PBE run on ordered Sc₀.₅In₀.₅N (Pm) finished: hole mass (harmonic mean over directions) = 0.586 m_e
PBE run on Sr₂TiSnO₆ (I4/m), +2% uniaxial strain along [001] (remark: doubtful) finished: hole mass (harmonic mean over directions) = 1.899 m_e
PBE run on BiScN₂ (C2/m) finished: hole mass (harmonic mean over directions) = 0.393 m_e
vdW-DF-cx run on 3R-MoS₂, +1.5% shear strain between [0001] and [11-20] (remark: doubtful: the differences between the cells may be largely numerical noise or rounding) finished: hole mass (harmonic mean over directions) = 0.687 m_e [measured: unstrained MoS2 (2H, P63/mmc): hole mass = 0.8 m_e (in the basal plane, 20 K, ARPES)]
PBE run on ZnWO₄ (P2/c), +1% biaxial strain in the (001) plane, other dimensions held (remark: doubtful) finished: hole mass (harmonic mean over directions) = 2.371 m_e
mBJ run on Pb₂ZrSnO₆ (Cm) finished: hole mass (harmonic mean over directions) = 0.807 m_e
PBEsol run on Mg5HgS6 (P3m1) finished: hole mass (harmonic mean over directions) = 0.470 m_e
PBE run on BaFe₂HfO₆ (R3) finished: hole mass (harmonic mean over directions) = 2.011 m_e, largest spin moment on one atom = 3.738 μB
PBEsol run on K₂NaNb₃S₉ (P3m1) (remark: doubtful: the gap is so narrow that the bands may be inverted) finished: hole mass (harmonic mean over directions) = 0.635 m_e
PBE run on TiSiO₄ (P3̄m1) finished: hole mass (harmonic mean over directions) = 1.162 m_e
LAK run on SnGe3Se4 (Pm), +1.12% shear strain between [010] and [001] finished: hole mass (harmonic mean over directions) = 0.343 m_e
r²SCAN run on KTaO₃ (Pm3̄m), +0.8% biaxial strain in the (111) plane (remark: doubtful) finished: hole mass (harmonic mean over directions) = 1.484 m_e
PBE+D3(BJ) run on GaAlB₂N₄ (P6̄m2) finished: hole mass (harmonic mean over directions) = 0.549 m_e
r²SCAN run on VCoSi (F4̄3m) (remark: doubtful) finished: hole mass (harmonic mean over directions) = 0.758 m_e
PBE run on SiO₂ (Pna2₁), +2.25% shear strain between [100] and [010] (remark: doubtful) finished: hole mass (harmonic mean over directions) = 2.357 m_e
WC run on ordered Zr₀.₇₅Hf₀.₂₅O₂ (Pmm2), +1.5% uniaxial strain along [100] (remark: doubtful) finished: hole mass (harmonic mean over directions) = 1.162 m_e
PBE run on CsScOS (Pmm2) (remark: doubtful) finished: hole mass (harmonic mean over directions) = 0.829 m_e
LDA run on Pb2SnTiO6 (R3m), +0.8% uniaxial strain along [0001] finished: hole mass (harmonic mean over directions) = 0.902 m_e
GLLB-SC run on InAl₅Sb₆ (P31m), +1.2% biaxial strain in the (10-10) plane finished: hole mass (harmonic mean over directions) = 0.209 m_e
GLLB-SC run on Hf₃S₄Se₂, 2D slab, +0.75% biaxial strain in its plane finished: hole mass (harmonic mean over directions) = 0.270 m_e
PBEsol+D3(BJ) run on SnGeSiSe₆ (P2) (remark: doubtful: the gap is so narrow that the bands may be inverted) finished: hole mass (harmonic mean over directions) = 0.952 m_e
PBE run on Pb2GeTe3 (P3m1) finished: hole mass (harmonic mean over directions) = 0.918 m_e
WC run on NiZnTi₂O₆ (R3), -3% uniaxial strain along [1-100] (remark: doubtful) finished: hole mass (harmonic mean over directions) = 4.707 m_e
mBJ run on ordered Hf₀.₅Ti₀.₅O₂ (Pc), on the lattice of HfZrO4 finished: hole mass (harmonic mean over directions) = 2.411 m_e
PBE run on CsGeClI2 (Pmmm) finished: hole mass (harmonic mean over directions) = 0.407 m_e, shear modulus (Hill average) = 9.17 GPa, Young's modulus (Hill average) = 23.50 GPa, Poisson's ratio (Hill average) = 0.281, longitudinal speed of sound in a polycrystal = 2.681 km/s
PBEsol run on NiMnO₃ (R3) finished: hole mass (harmonic mean over directions) = 2.467 m_e, largest spin moment on one atom = 2.771 μB [measured: NiMnO3 (R-3): ordered moment = 2.2 μB (for Mn, neutron diffraction)]
LDA run on Ga2BiSe4 (P4/nnc) finished: hole mass (harmonic mean over directions) = 0.624 m_e
GFN1-xTB (tight binding) run on γ-CuBr (F4̄3m), +1% biaxial strain in the (111) plane finished: hole mass (harmonic mean over directions) = 2.133 m_e, energy relative to the unstrained cell = 1.076 meV/atom, mean in-plane stress, positive in tension = 0.710 GPa [measured: unstrained CuBr (F-43m): hole mass = 1.4 m_e]
WC run on InGa₃Al₂P₆ (Pm) finished: hole mass (harmonic mean over directions) = 0.392 m_e
PBEsol run on PbBiFeTiO₆ (Imm2) finished: hole mass (harmonic mean over directions) = 1.986 m_e, largest spin moment on one atom = 3.862 μB
PBEsol run on MgGe₂ZnO₄ (P3m1), on the lattice of MgCd2ZnO4 finished: hole mass (harmonic mean over directions) = 1.453 m_e
r²SCAN+D3(BJ)-ATM run on ordered Zr₀.₂₅Ti₀.₇₅O₂ (Cm), +1.6% biaxial strain in the (100) plane (remark: doubtful) finished: hole mass (harmonic mean over directions) = 6.633 m_e